First-principles data

Rb4PoS (space group R-3m, no. 166) | r²SCAN+rVV10 | electron density of states mass 0.30 m_e | effective density of conduction states at 300 K 4.2e+18 per cm³ | distance to the next conduction band 1.89 eV | hole mass 5.5 m_e | hole density of states mass 13 m_e | effective density of valence states at 300 K 1.1e+21 per cm³
IrIn6Bi2 (space group Amm2, no. 38) | r²SCAN+rVV10 | mean Bader basin volume (Ir) 23.8 Å³ | mean Bader basin volume (In) 23.0 Å³ | mean Bader basin volume (Bi) 33.1 Å³
Ca2Cr(PO4)2·2H2O (space group P-1, no. 2) | r²SCAN+U | electrons per atom (filled shells, O 2p) 5.1 | band centre from the valence band top (filled shells, O 2p) -5.42 eV
PbV2(P2O7)2 (space group P-1) | r²SCAN+U | bulk modulus 79 GPa
Cr2P3 (space group C2/m) | DFT-r2SCAN | states at the Fermi level 0.18 per eV per atom
RbHg2F8 (space group C2/m) | r²SCAN+rVV10 | magnetisation 0.057 T | spin polarisation at Fermi level 100 %
ZrNi4Cu (space group F-43m, no. 216) | DFT-r2SCAN | nearest neighbours (Ni–Ni) 2.34 Å | nearest neighbours (Ni–Cu) 2.76 Å | nearest neighbours (Zr–Ni) 2.77 Å
SnTaV3O12 (space group R3c, no. 161) | DFT-r2SCAN | mean electron effective mass 2.60 electron masses
BaRhGa (space group P213, no. 198) | DFT-r2SCAN | interband ε2 (3 eV) 7.2 | interband ε2 (5 eV) 3.7
Ba2CaAg3Sn4 (space group P-4m2, no. 115) | DFT-r2SCAN | colour CIELAB (L*) 74 | colour CIELAB (a*) 4 | colour CIELAB (b*) 1 | colour CIELAB (C*) 4
SrGa2B2O7 (space group Cmcm, no. 63) | GW (G0W0 from r²SCAN) | calculated band gap 7.2 eV
Cs2Pt(CN)4Cl2 (space group C2/c) | DFT-r2SCAN | electrons per atom (filled shells, Cs 5p) 6.0 | band centre from the valence band top (filled shells, Cs 5p) -5.62 eV | electrons per atom (filled shells, Pt 5d) 8.1 | band centre from the valence band top (filled shells, Pt 5d) -3.87 eV | electrons per atom (filled shells, C 2p) 2.6 | band centre from the valence band top (filled shells, C 2p) -2.62 eV
YCoNi2Ga4 (space group R-3m, no. 166) | DFT-r2SCAN | electrons per atom (filled shells, Y 4d) 2.1 | band centre from the Fermi level (filled shells, Y 4d) -2.20 eV | electrons per atom (filled shells, Co 3d) 7.9 | band centre from the Fermi level (filled shells, Co 3d) -2.22 eV | electrons per atom (filled shells, Ni 3d) 8.9 | band centre from the Fermi level (filled shells, Ni 3d) -2.11 eV
SrIrSn2 (space group Cmcm, no. 63) | DFT-r2SCAN | unscreened plasma energy of free electrons 4.11 eV | least unscreened plasma energy over polarisations 3.27 eV | lowest plasmon 13.28 eV | sunlight absorbed by an opaque piece 49 % | daylight through a 10 nm film 34 % | width of hyperbolic range 0.00 eV
Sr2In2Al (space group C2/m) | DFT-r2SCAN | formation energy -0.5 eV per atom
Y4Mg5Sn6 (space group Cmc21) | DFT-r2SCAN | formation energy -0.6 eV per atom
MoAlP (space group I4mm, no. 107) | DFT-r2SCAN | shear modulus 150 GPa | Young's modulus 351 GPa | Poisson ratio 0.17 | density 6.15 g/cm³ | hydrostatic bulk modulus 175 GPa | universal anisotropy index 0.21
CuAg2Au9 (space group P4/mmm, no. 123) | DFT-r2SCAN | interband ε2 (3 eV) 7.7 | interband ε2 (5 eV) 4.4
V2MnB2 (space group P4/mbm) | DFT-r2SCAN | reflectance (450 nm) 56 % | reflectance (550 nm) 55 % | reflectance (633 nm) 55 % | reflectance (650 nm) 55 %
SrTcPH (space group P4/nmm, no. 129) | DFT-r2SCAN | permittivity at 633 nm (ε1) 8.6 | permittivity at 633 nm (ε2) 6.6
Nb5Si2As (space group I4/mcm, no. 140) | DFT-r2SCAN | states at the Fermi level 0.50 per eV per atom
Mg2Pd4SnBi (space group R-3m, no. 166) | DFT-r2SCAN | shear modulus 29.4 GPa | Young's modulus 80.8 GPa | Poisson ratio 0.38 | density 9.48 g/cm³ | hydrostatic bulk modulus 108 GPa | universal anisotropy index 2.0
ZrH2Se (space group R3m, no. 160) | r²SCAN shifted to the HSE06 gap | calculated onset above band gap 0.19 eV | onset of direct absorption at 10 per μm 1.19 eV | direct absorption at 589 nm 25 per μm | efficiency of an ideal solar cell 0.5 μm thick by direct absorption 25.3 %
AsCl5 (space group Pmmn, no. 59) | r²SCAN+rVV10 shifted to the HSE06 gap | refractive index at long wavelengths 1.87 | electronic permittivity 3.49 | refractive index at 589 nm 1.94 | birefringence at long wavelengths 0.104 | birefringence at 589 nm 0.134 | onset of direct absorption at 1 per μm 2.96 eV
Cs2PuO2Cl4 (space group C2/m, no. 12) | r²SCAN+rVV10 | volume 28 Å³ per atom [experimental value: volume = 29.50 Å³/atom (141 K, diffraction)]
La2In5Bi5 (space group C2/m, no. 12) | r²SCAN+rVV10 | states at the Fermi level 0.41 per eV per atom
Na3Sr2MoO6 (space group C2/m, no. 12) | r²SCAN+U | hole mass (at 5° from [101]) 19 m_e | hole mass (at 3° from [10−1]) 45 m_e | hole mass (along b) 50 m_e
BaMn3Ti18O38 (space group P-1) | r²SCAN+U | hole mass (at 2° from [01−1]) 3.9 m_e
RbAgCmTe3 (space group Cmcm, no. 63) | r²SCAN+rVV10 | nearest neighbours (Ag–Te) 2.77 Å | nearest neighbours (Cm–Te) 3.10 Å | nearest neighbours (Rb–Te) 3.63 Å
ZrPt (space group Cmcm) | DFT-r2SCAN | states at the Fermi level per eV per atom of its element (Zr 4d) 0.47 | states at the Fermi level per eV per atom of its element (Pt 5d) 0.095
PdPtSb2 (space group P-3m1, no. 164) | DFT-r2SCAN | unscreened plasma energy of free electrons 6.29 eV | least unscreened plasma energy over polarisations 5.93 eV | lowest plasmon 15.74 eV | plasmonic quality −ε1/ε2 at 633 nm 0.73 | sunlight absorbed by an opaque piece 31 % | daylight through a 10 nm film 27 %
FeSnOS (space group P4/nmm, no. 129) | DFT-r2SCAN | formation energy -0.8 eV per atom